Computed values

formula; symmetry; case; theory; remark; result; measured
Ta2N; P-31m, No. 162; (11-20) face, 7.9 Å thick; r2SCAN+SOC; -; electron work function 3.94 eV; -
Ta2ReS5Se; Cm; neutral S-on-Se antisite, 36-atom cell, from the pure elements; optB88-vdW; doubtful: it includes the strain energy of another functional's geometry; formation energy E_f -0.75 eV; -
CuAs2Se; P3m1; -; rVV10; -; near-Fermi-level density of states (DOS, window half-width ≈ 0.4 eV) 0.501 states/eV per atom; -
Y4IrAg3; P4/mmm, No. 123; (110) face, 7.4 Å thick; DFT (r2SCAN); -; near-Fermi-level density of states (DOS, window half-width ≈ 0.2 eV) 0.765 states/eV per atom; -
VMnFeCo; F-43m, No. 216; -; DFT (r2SCAN); doubtful; computed band gap 0.00 eV; -
Ca4PBr5; C2/m, No. 12; -; hybrid DFT (HSE06); -; computed band gap 3.00 eV; -
Ni6AgS8; R-3; Se substituting for S (next to 1 Ag and 3 Ni), 1 in 16; hybrid DFT (HSE06); -; near-Fermi-level density of states (DOS, window half-width ≈ 0.4 eV) 0.397 states/eV per atom; -
Pd; Fm-3m, No. 225; substitutional Re (Re_Pd), 6.25% Re doping; DFT (r2SCAN); -; near-Fermi-level density of states (DOS, window half-width ≈ 0.4 eV) 1.223 states/eV per atom; -
Zr5P2Se4; C2/m, No. 12; neutral antisite P on the Zr sublattice (P_Zr) (site 3 of 3), pure-element reservoirs, 33-atom supercell; HSE06+D3(BJ); doubtful: it includes the strain energy of another functional's geometry; formation energy E_f 4.18 eV; -
ZrTi3Te12; Cm, No. 8; -; HSE06+D3(BJ); -; computed band gap 0.00 eV; -
Fe5As; Cmmm, No. 65; (010) face, 11.8 Å thick; PET-OMat-S (machine-learned potential); -; E_surf 2.73 J/m²; -
chalcopyrite AgInSe2; I-42d; V substituting for In, 1 in 8; r2SCAN+D3(BJ); -; "net magnetic moment of the simulation cell (spin only) 2 μB; largest local spin magnetic moment μ_spin 1.878 μB"; -
Ti3ZnN; Cmcm, No. 63; P at the N position (P_N), 1 out of 6; DFT (r2SCAN); -; near-Fermi-level density of states (DOS, window half-width ≈ 0.4 eV) 0.642 states/eV per atom; -
V2Mo; I4/mmm, No. 139; (110) face, 8.5 Å thick; DFT (r2SCAN); -; E_surf 2.69 J/m²; -
Mn3FeAu8Zn4; Pm-3m; -; PBEsol+DMFT; -; computed band gap 0.00 eV; -
IrPdCuGa; F-43m, No. 216; Li at the Ga position (Li_Ga), 1 out of 8; hybrid DFT (HSE06); -; near-Fermi-level density of states (DOS, window half-width ≈ 0.4 eV) 0.348 states/eV per atom; -
Ag2AlAsS4; P1, No. 1; Ge at the As position (Ge_As), 1 out of 4; DFT (r2SCAN); -; "net magnetic moment of the simulation cell (spin only) 1 μB; largest local spin magnetic moment μ_spin 0.183 μB"; -
AgRhF4; Cmmm, No. 65; Pd at the Rh position (Pd_Rh), 25% Pd doping; r2SCAN+rVV10; -; largest local spin magnetic moment μ_spin 1.025 μB; -
Pb3Sn2Se5; Immm, No. 71; -; r2SCAN+rVV10; doubtful: the gap is so narrow that the bands may be crossed or inverted; computed band gap 0.04 eV; -
NiCu15; P-6m2, No. 187; neutral interstitial H (H_i), Cu-rich limit, 48-atom supercell; hybrid DFT (HSE06); doubtful: it includes the strain energy of another functional's geometry; formation energy E_f 0.08 eV; -
Ba2CN2BrI; Cm, No. 8; neutral antisite N on the Br sublattice (N_Br), simulation box of 28 atoms; DFT (PBEsol); doubtful: it relaxed to a cell whose proportions differ from the given one's by over 8%; "net magnetic moment of the simulation cell (spin only) 2 μB; largest local spin magnetic moment μ_spin 1.669 μB"; -
SrAg2GaS4; -; slab model of the (100) surface, ~10 Å thick, indexed on the ordered crystal's axes, outermost S replaced by O; hybrid DFT (HSE06); -; near-Fermi-level density of states (DOS, window half-width ≈ 0.2 eV) 0.284 states/eV per atom; -
tellurantimony (Sb2Te3); -; Ga at the Sb position (Ga_Sb), 1 out of 14; HSE06+D3(BJ); -; "computed largest E_g near the Fermi energy 0.590 eV; computed electronic gap between occupied and empty levels 0.590 eV"; undoped Sb2Te3 (layered quintuple-layer structure, R-3m): band gap = 0.2 eV (scanning tunneling spectroscopy)
post-perovskite NaZnF3; -; neutral interstitial H (H_i), simulation box of 30 atoms; PBEsol+D3(BJ); doubtful; "net magnetic moment of the simulation cell (spin only) 0.000 μB; largest local spin magnetic moment μ_spin 0.000 μB"; -